Computed values

orthorhombic yttrium gallium aluminum nitride (Y₂GaAlN₄) (space group Imma), Imma ordering, 46% unlike pairs
functional: AM05
remark: doubtful: it includes the strain energy of another functional's geometry
formation energy: -1.1 eV atom⁻¹

LaAlO3 (space group P3m1)
functional: PBE
remark: doubtful: it includes the strain energy of another functional's geometry
formation energy: -2.7 eV atom⁻¹
experimental value: LaAlO3 (perovskite, R-3c): formation enthalpy = -1801.6 kJ/mol, or -3.7345 eV/atom (298 K)

rhombohedral lithium indium chloride (LiInCl₄) (space group R-3m)
functional: PBE+D3(BJ)
formation energy: -1.3 eV atom⁻¹

YF3 (space group Fm-3m)
functional: PBEsol
formation energy: -3.9 eV atom⁻¹
experimental value: YF3 (Pnma): formation enthalpy = -1718.8 kJ/mol (298 K)

InScN2 (space group P3m1)
functional: WC
formation energy: -0.9 eV atom⁻¹

SnGeO4 (space group Cmmm)
functional: SevenNet-l3i5 (machine-learned potential)
formation energy: -1.6 eV atom⁻¹

tetragonal In₄P₂AsSb (space group P-42m)
functional: SCAN
remark: doubtful: it includes the strain energy of another functional's geometry
formation energy: -0.3 eV atom⁻¹

NaYSi2O6 (space group P4/mmm)
functional: LDA
remark: doubtful: it includes the strain energy of another functional's geometry
formation energy: -3.1 eV atom⁻¹

Re4S5Se3 (space group Cm)
functional: PET-OMAD-S (machine-learned potential)
remark: doubtful: it includes the strain energy of another functional's geometry
formation energy: -0.4 eV atom⁻¹

rhombohedral GeSb₂Se₄ (space group R-3m)
functional: rVV10
formation energy: 0.0 eV atom⁻¹

WMoTe4 (space group P21/m)
functional: r2SCAN+D3(BJ)
formation energy: -0.2 eV atom⁻¹

orthorhombic zirconium ruthenium cobalt germanide (ZrRuCo₅Ge₆) (space group Cmm2)
functional: PBEsol
formation energy: -0.4 eV atom⁻¹

SiGeO4 (space group P1), P1 order with 62% unlike pairs
functional: SevenNet-l3i5+D3(BJ) (machine-learned potential)
formation energy: -2.2 eV atom⁻¹

2H-zinc sulphide
functional: PBEsol
formation energy: -0.8 eV atom⁻¹
experimental value: ZnS (zincblende, F-43m): formation enthalpy = -206 kJ/mol (298.15 K)

rhombohedral MgB₂TiO₆ (space group R-3)
functional: PBE
formation energy: -2.7 eV atom⁻¹

tetragonal lanthanum gold cobalt germanide (LaAuCoGe₂) (space group I-4m2)
functional: r2SCAN
remark: doubtful: it includes the strain energy of another functional's geometry
formation energy: -0.6 eV atom⁻¹

trigonal Si₃C₂Ge (space group P3m1)
functional: PBE+D3(BJ)
formation energy: 0.2 eV atom⁻¹

cubic Li-Pt-Sn compound LiPt₂Sn (space group Fm-3m)
functional: r2SCAN
formation energy: -0.6 eV atom⁻¹

tetragonal cesium lead tin iodide (Cs₂PbSnI₆) (space group P4/mmm)
functional: PBE
formation energy: -1.1 eV atom⁻¹

Hf2SSe3 (space group P-3m1), P-3m1 order with 12% unlike pairs
functional: MACE-MPA-0+D3(BJ) (machine-learned potential)
formation energy: -1.5 eV atom⁻¹

tetragonal lead strontium hafnium oxide (PbSrHf₂O₆) (space group P4/mmm)
functional: PBEsol
formation energy: -2.9 eV atom⁻¹

orthorhombic BiGaPSb (space group Pmm2)
functional: PET-OMAD-S (machine-learned potential)
formation energy: 0.1 eV atom⁻¹

trigonal platinum diarsenide (space group P-3m1), C2/m before relaxation
functional: rev-vdW-DF2
formation energy: -0.1 eV atom⁻¹
experimental value: PtAs2 (Pa-3): formation enthalpy = -175.7 kJ/mol (powder, 298 K, torsion effusion decomposition pressures)

antiperovskite Mn4N (space group Pm-3m)
functional: r2SCAN
remark: doubtful
formation energy: -0.2 eV atom⁻¹
experimental value: formation enthalpy = -30.3 kcal/mol (ε, 298.15 K, combustion calorimetry)

orthorhombic manganese zinc titanium oxide (MnZnTiO₄) (space group Imma)
functional: PW91
remark: doubtful: it includes the strain energy of another functional's geometry
formation energy: -2.2 eV atom⁻¹

rhombohedral Fe-Co-Mn compound Fe₂CoMn (space group R-3m)
functional: PBEsol
remark: doubtful
formation energy: 0.0 eV atom⁻¹

BaGdCuSe3 (space group Cmcm)
functional: PBE+U
formation energy: -1.8 eV atom⁻¹

Ca4AsBiO (space group I4mm)
functional: r2SCAN
formation energy: -1.8 eV atom⁻¹

monoclinic In₃As₂Sb (space group Cm), Cm ordering, 44% unlike pairs
functional: MACE-MPA-0 (machine-learned potential)
formation energy: -0.2 eV atom⁻¹

In2TaNbP4I4, sheet
functional: PET-OMat-S (machine-learned potential)
formation energy: -0.2 eV atom⁻¹

tetragonal calcium zirconium titanium oxide (Ca₂ZrTiO₆) (space group P4/mmm)
functional: PW91
remark: doubtful: it includes the strain energy of another functional's geometry
formation energy: -3.1 eV atom⁻¹

rhombohedral hafnium niobium carbide (Hf₄NbC₅) (space group R-3m)
functional: WC
remark: doubtful: it includes the strain energy of another functional's geometry
formation energy: -1.0 eV atom⁻¹